[HSE06 hybrid DFT] AlCd₂LiSe₄ (I-4), neutral vacant Se site, supercell size: 40 atoms: theoretical widest gap near the Fermi level = 2.467 eV, theoretical gap between filled and empty levels = 2.467 eV
[HSE06 hybrid DFT] Cd₂Mg₂S₃Se (Cmmm): theoretical widest gap near the Fermi level = 0.960 eV, theoretical gap between filled and empty levels = 0.960 eV
[HSE06 hybrid DFT] Cd5ZnSe5Te (P3), As substituting for Se (site 2 of 3), 1 in 15: theoretical widest gap near the Fermi level = 0.950 eV, theoretical gap between filled and empty levels = 0.000 eV, net spin moment of the cell = 1 μB, largest spin moment on one atom = 0.233 μB
[r²SCAN+rVV10] kesterite-type ZnCu₂GeS₄: theoretical widest gap near the Fermi level = 1.052 eV, theoretical gap between filled and empty levels = 1.052 eV [experiment: band gap = 2.25 eV (single crystal, spectroscopic ellipsometry at room temperature)]
[HSE06 hybrid DFT] PbNa₂GeSe₄ (Cm), neutral Pb antisite on the Se site (site 2 of 3), supercell size: 32 atoms: theoretical widest gap near the Fermi level = 0.888 eV, theoretical gap between filled and empty levels = 0.888 eV
[HSE06 hybrid DFT] Al₃Ga₃P₅As (P2), neutral vacant P site (site 2 of 3), supercell size: 24 atoms: theoretical widest gap near the Fermi level = 0.783 eV, theoretical gap between filled and empty levels = 0.000 eV
[HSE06 hybrid DFT] Y6ZnGeN8 (P-42m), Si substituting for Ge, 1 in 4: theoretical widest gap near the Fermi level = 1.545 eV, theoretical gap between filled and empty levels = 1.545 eV
[ωB97X] La2TeH4 (R-3m), P substituting for Te, 25% P (remark: doubtful: the cells may be in different spin or electronic states, so their differences needn't come from the stated change): theoretical widest gap near the Fermi level = 2.468 eV, theoretical gap between filled and empty levels = 0.000 eV
[r²SCAN+rVV10] AlInCu₂O₄ (Imm2), Ge replacing In, sublattice concentration 1/4: theoretical widest gap near the Fermi level = 0.574 eV, theoretical gap between filled and empty levels = 0.000 eV
[rev-vdW-DF2] TiHfGe₂O₈ (Pmmm): theoretical widest gap near the Fermi level = 1.251 eV, theoretical gap between filled and empty levels = 1.251 eV
[HSE06 hybrid DFT] Sn2Ge7Si7 (Pm): theoretical widest gap near the Fermi level = 0.476 eV, theoretical gap between filled and empty levels = 0.476 eV
[DD-RSH-CAM] high-pressure clinoenstatite (MgSiO₃): theoretical widest gap near the Fermi level = 9.131 eV, theoretical gap between filled and empty levels = 9.131 eV [experiment: MgSiO3 (enstatite, Pbca): band gap = 8.8 eV (300 K, normal-incidence specular reflectance)]
[HSE06 hybrid DFT] Zr₂HfS₆ (P-3m1): theoretical widest gap near the Fermi level = 0.624 eV, theoretical gap between filled and empty levels = 0.624 eV
[HSE03] BiTeO₄ (C2): theoretical widest gap near the Fermi level = 3.262 eV, theoretical gap between filled and empty levels = 3.262 eV
[RS-DDH] TaOCl₂Br (C2/m): theoretical widest gap near the Fermi level = 4.548 eV, theoretical gap between filled and empty levels = 4.548 eV
[revTPSS] KAsSeO6 (P312), neutral K interstitial, 27-atom cell: theoretical widest gap near the Fermi level = 2.992 eV, theoretical gap between filled and empty levels = 0.000 eV
[DFT (PBEsol)] monoclinic Ag₂CO₃, In replacing Ag, sublattice concentration 1/12: theoretical widest gap near the Fermi level = 0.838 eV, theoretical gap between filled and empty levels = 0.838 eV [experiment: undoped Ag2CO3 (monoclinic, P21/m): band gap = 2.36 eV (powder, UV-vis diffuse reflectance)]
[HSE06 hybrid DFT] Sn2TiO4 (P42/mbc), Ca substituting for Sn, 1 in 8: theoretical widest gap near the Fermi level = 1.524 eV, theoretical gap between filled and empty levels = 1.524 eV [experiment: Sn2TiO4 (P42/mbc): optical gap = 1.5 eV (roughly, the onset of the photovoltage, at an unstated temperature, by surface photovoltage spectroscopy, on a powder)]
[DD-r²SCANH] sillimanite (Al₂SiO₅) (Pnma), Au replacing Al (4-fold site), sublattice concentration 1/8: theoretical widest gap near the Fermi level = 4.295 eV, theoretical gap between filled and empty levels = 3.541 eV [experiment: undoped Al2SiO5 (Pnma): band gap = 9.1 eV (single crystal, XPS valence edge plus core-level electron energy loss onset)]
[HSE06 hybrid DFT] AgCl (R3m): theoretical widest gap near the Fermi level = 2.770 eV, theoretical gap between filled and empty levels = 2.770 eV [experiment: AgCl (rock-salt, Fm-3m): band gap = 3.2 eV (300 K, indirect)]
[HSE06 hybrid DFT] Sr5O4 (I4/m), W substituting for Sr (5-fold site), 1 in 20: theoretical widest gap near the Fermi level = 0.518 eV, theoretical gap between filled and empty levels = 0.518 eV, net spin moment of the cell = 3.999 μB
[SOGGA] scheelite-type CaMoO4 (I41/a), Na substituting for Ca, 1 in 8 (remark: doubtful: the moment doesn't fit the electron count, so bands are partly filled on this k-mesh): theoretical widest gap near the Fermi level = 3.385 eV, theoretical gap between filled and empty levels = 0.000 eV [experiment: undoped CaMoO4 (I41/a): band gap = 4.76 eV (single crystal, optical absorption edge)]
[r²SCAN0] ordered Sn₀.₂₅Ge₀.₇₅O₂ (C2): theoretical widest gap near the Fermi level = 5.749 eV, theoretical gap between filled and empty levels = 5.749 eV
[HSE06 hybrid DFT] Sn₂Pb₃S₃Se₂ (Cm), Sb replacing Se (next to 6 Pb), sublattice concentration 1/6 (remark: doubtful: the cells may differ in a second way, such as a distortion that only some of them made, so their differences needn't come from the stated change): theoretical widest gap near the Fermi level = 0.405 eV, theoretical gap between filled and empty levels = 0.000 eV
[r²SCAN+D3(BJ)] Sc2Se3 (R-3m), Br substituting for Se (6-fold site), 1 in 21: theoretical widest gap near the Fermi level = 1.629 eV, theoretical gap between filled and empty levels = 0.000 eV [experiment: undoped Sc2Se3 (Fddd): band gap = 2.13 eV]
[DFT-LDA] Ga₂In₂P₃As (Amm2): theoretical widest gap near the Fermi level = 0.407 eV, theoretical gap between filled and empty levels = 0.407 eV
[HSE06 hybrid DFT] Mg₂GeO₄ (I4₁/amd), Ni replacing Mg, sublattice concentration 1/8: theoretical widest gap near the Fermi level = 4.272 eV, theoretical gap between filled and empty levels = 4.272 eV, net spin moment of the cell = 2 μB, largest spin moment on one atom = 1.704 μB [experiment: Mg2GeO4 (spinel, Fd-3m): optical gap = 5.1 eV (film, spectroscopic ellipsometry)]
[DD-r²SCANH] GdNbO4 (C2/c), Zr substituting for Nb, 1 in 4: theoretical widest gap near the Fermi level = 4.521 eV, theoretical gap between filled and empty levels = 0.801 eV, net spin moment of the cell = 27 μB, largest spin moment on one atom = 6.951 μB [experiment: undoped GdNbO4 (monoclinic fergusonite, C2/c): band gap = 4.93 eV (powder, UV-vis diffuse reflectance)]
[PBEsol0] SrGa4O7 (Pmn21): theoretical widest gap near the Fermi level = 5.086 eV, theoretical gap between filled and empty levels = 5.086 eV
[RS-DDH] chalcopyrite CuBSe₂ (I-42d): theoretical widest gap near the Fermi level = 2.217 eV, theoretical gap between filled and empty levels = 2.217 eV
[HSE06 hybrid DFT] Sn₃Ca₉O₂ (P-3m1), neutral vacant O site, supercell size: 28 atoms: theoretical widest gap near the Fermi level = 0.477 eV, theoretical gap between filled and empty levels = 0.477 eV
[DFT (PBEsol)] NaNb3O8 (Pmmn): theoretical widest gap near the Fermi level = 2.683 eV, theoretical gap between filled and empty levels = 2.683 eV